DFT results

We ran PET-OMAD-S (machine-learned potential) on tetragonal AlTa₂Ti (P4/mmm, No. 123) (remark: without LO-TO splitting) and found that its highest zone-center phonon is 294 cm⁻¹.
When CuAu-ordered Ga₀.₅Al₀.₅N ((001) in-plane biaxial strain of +2.4%) is calculated with PET-OMat-S (machine-learned potential), the energy relative to the unstrained cell is 10.53 meV/atom and the mean in-plane stress, positive in tension is 6.100 GPa.
We ran GFN1-xTB (tight binding) on zinc blende boron nitride (-3% axial strain in the [110] direction) and found that its energy relative to the unstrained cell is 15.05 meV/atom and its uniaxial stress, positive in tension is -27.91 GPa.
When hexagonal NbZr₂HfN₄ (P6̄m2, No. 187) is calculated with r²SCAN, the lowest optical phonon at the zone centre (negative if imaginary) is 102.2 cm⁻¹.
We ran PET-OMat-S (machine-learned potential) on tetragonal WTaTiC₃ (I4mm, No. 107) and found that its shear modulus (Hill average) is 176.8 GPa, its Young's modulus (Hill average) is 447.1 GPa, its elastic constant C11 is 554.7 GPa, its elastic constant C12 is 234.8 GPa, its elastic constant C13 is 168.5 GPa and its elastic constant C33 is 591.5 GPa.
When B3 beryllium sulfide (+2.4% axial strain in the [111] direction) is calculated with r²SCAN, the electron effective mass is 0.37 electron masses.
We ran DFT-LDA on rhombohedral ordered In₀.₅Al₀.₅N (R3̄m, No. 166) and found that its electron effective mass is 0.34 electron masses.
When CaGaSnH (P3m1) is calculated with GGA-PBEsol, the volume is 20 Å³ per atom. Experiment gives it a volume of 20.68 Å³/atom (diffraction).
When Zn3CdSe4 (P-43m) is calculated with DFT-LDA (remark: doubtful: it includes the strain energy of another functional's geometry), the energy of mixing from ZnSe and CdSe in the F-43m structure is 12.91 meV/atom.
When B1 silicon carbide is calculated with PBE+D3 (remark: doubtful: it includes the strain energy of another functional's geometry), the energy relative to the wurtzite structure is 717.9 meV/atom.
We ran GGA-PBEsol on AlB2-type lutetium diboride (P6/mmm, No. 191) and found that its density of states within about 0.4 eV of the Fermi level is 0.291 states/eV per atom, its shear modulus (Hill average) is 185.9 GPa, its Young's modulus (Hill average) is 419.4 GPa, its elastic constant C11 is 453.3 GPa, its elastic constant C12 is 50.86 GPa and its elastic constant C13 is 78.93 GPa.
We ran GGA-PBEsol on rhombohedral potassium niobate (remark: without LO-TO splitting) and found that its highest zone-center phonon is 568 cm⁻¹. Measurements on KNbO3 (R3m) find a highest zone-centre phonon of 600 cm⁻¹ (A1(TO) frequency).